First-principles data

compound & space group & system & theory & remark & highest phonon wavenumber at q = 0 (without LO–TO splitting) [cm^-1] & experiment \\
\hline
Al2CS & R3m & - & GGA-PBEsol & without LO-TO splitting & 730 & - \\
GaB5N5P & P3m1 & - & PET-OMat-S (machine-learned potential) & without LO-TO splitting & 1205 & - \\
4H-germanium & - & - & GGA-PBE & without LO-TO splitting & 276 & Ge (diamond cubic, Fd-3m): highest zone-centre phonon 300.5 cm⁻¹ (300 K, micro-Raman spectroscopy) \\
wurtzite CdS & P63mc & -1.5% biaxial strain in the (0001) plane & GGA-PBE & without LO-TO splitting & 286 & CdS (F-43m): highest zone-centre phonon 246 cm⁻¹ (film, 4.1 nm, 100 K, in situ resonant Raman) \\
PtNi3Ge2Si2 & Pm & - & PET-OMat-S (machine-learned potential) & without LO-TO splitting & 387 & - \\
HfVCN & R3m & - & PET-OMat-S (machine-learned potential) & without LO-TO splitting & 659 & - \\
CdZnSe2 & P3m1 & - & GGA-PBEsol & without LO-TO splitting & 209 & - \\
ScInYGaN4 & P2/m & - & GGA-PBEsol & without LO-TO splitting & 622 & - \\
TiAsCl & P3m1 & - & PET-OMAD-S+D3(BJ) (machine-learned potential) & without LO-TO splitting & 307 & - \\
B2 ScRu & Pm-3m & - & LDA & without LO-TO splitting & 226 & - \\
KH & Fm-3m & - & GGA-PBE & without LO-TO splitting & 436 & - \\
Ge2Si & I-4m2 & - & GFN1-xTB (tight binding) & without LO-TO splitting & 325 & - \\
trigonal tellurium & - & +3.6% equibiaxial strain in (0001) & PET-OMAD-S+D3(BJ) (machine-learned potential) & doubtful: it relaxed to a cell whose proportions differ from the given one's by over 8%; without LO-TO splitting & 109 & unstrained Te (P3221): highest zone-centre phonon 141 cm⁻¹ (Raman at room temperature) \\
RuNi3Si8 & P4/mmm & - & SevenNet-l3i5 (machine-learned potential) & without LO-TO splitting & 384 & - \\
CdZnSSe & Pmm2 & +2.25% equibiaxial strain in (100) & PBE+D3 & without LO-TO splitting & 262 & - \\
TaWCSi & R3m & - & PET-OMat-S (machine-learned potential) & without LO-TO splitting & 666 & - \\
InGaAlN3 & P3m1 & - & LDA & without LO-TO splitting & 772 & - \\
IrSb3 (iridium triantimonide) & Im-3 & - & GGA-PBEsol & without LO-TO splitting & 214 & - \\
C & - & sheet, -1% uniaxial strain in its plane, at right angles to a shortest lattice vector & PET-OMAD-S (machine-learned potential) & without LO-TO splitting & 1605 & - \\
In2Ga2SeTe3 & Fmm2 & - & LDA & without LO-TO splitting & 250 & - \\
WMoTe4 & P-6m2 & - & optB88-vdW & without LO-TO splitting & 271 & - \\
GaAlB2N4 & Amm2 & uniaxial [100] strain of +2% & GGA-PBEsol & without LO-TO splitting & 928 & - \\
PbZrO3 & P4mm & +1.5% biaxial strain in the (001) plane, other dimensions held & GGA-PBEsol & without LO-TO splitting & 529 & - \\
CaPd2As2 & I4/mmm & +2% equibiaxial strain in (001) & GGA-PBEsol & without LO-TO splitting & 239 & - \\
CsCl-type AlRh & - & - & GGA-PBEsol & without LO-TO splitting & 290 & - \\
ZrVN2 & P-3m1 & - & SevenNet-l3i5 (machine-learned potential) & without LO-TO splitting & 544 & - \\
RbNiCl3 & P63/mmc & -2.25% biaxial strain in the (0001) plane, other dimensions held & GGA-PBE & without LO-TO splitting & 276 & - \\
ZnSiN2 (zinc silicon nitride) & R3m & - & PET-MAD-S 1.6 (machine-learned potential) & without LO-TO splitting & 1013 & - \\
marcasite-type ruthenium diarsenide & - & - & RPBE & without LO-TO splitting & 287 & - \\
HfZr2TiO8 & I-42m & -2% equibiaxial strain in (110) & GGA-PBEsol & without LO-TO splitting & 739 & - \\
In3GaN4 & P-43m & - & PBE+D3 & without LO-TO splitting & 586 & - \\
WS2 (tungsten disulfide) & - & 2D form, +3% in-plane biaxial strain & GFN1-xTB (tight binding) & without LO-TO splitting & 429 & - \\